Calculated properties

compound	space group	system	method	remark	average volume per atom [Å^3/atom]	experiment
palladium monosilicide	F-43m	under an applied pressure of 12 GPa	DFT-PBE	-	18	PdSi (Pnma) at ambient pressure: volume 14.65 Å³/atom (diffraction)
ordered In0.5Ga0.5S0.25Se0.75	P3m1	-	PBE+D3(BJ)	-	26	-
rhombohedral bismuth	R-3m	-	DFT-PBE	-	37	volume 35.38 Å³/atom (diffraction)
MgTiO3	P4mm	-	DFT-PBEsol	-	12	MgTiO3 (R-3): volume 10.25 Å³/atom (diffraction)
CuSn4	Ccce	-1% biaxial strain in the (001) plane	DFT (LDA)	-	23	-
Gd2S2Se	Pnma	-	PBE+U	-	24	-
TaNbS5 (tantalum niobium sulfide)	Pmn2_1	-	MACE-MPA-0+D3(BJ) (machine-learned potential)	doubtful: it relaxed to a cell whose proportions differ from the given one's by over 8%	28	-
TaRuC2 (tantalum ruthenium carbide)	P-6	-	WC	-	11	-
ordered AlP0.25As0.5Sb0.25	Pmm2	+2.4% uniaxial deformation along [100]	rSCAN	-	24	-
Pt2Sn3	P63/mmc	-	DFT-PBEsol	-	21	volume 21.08 Å³/atom (diffraction)
indium arsenide	-	-	DFT (LDA)	-	27	volume 27.79 Å³/atom (diffraction)
ordered LiTa0.5Nb0.5O3	R3	under an applied pressure of 4.5 GPa	DFT-PBEsol	-	10	-